How well do first-principles methods describe NaBaB9O15 (R3c)?

Volume
- lab: 11.88 Å³/atom (diffraction)
- calculated, r²SCAN: 11.96 Å³/atom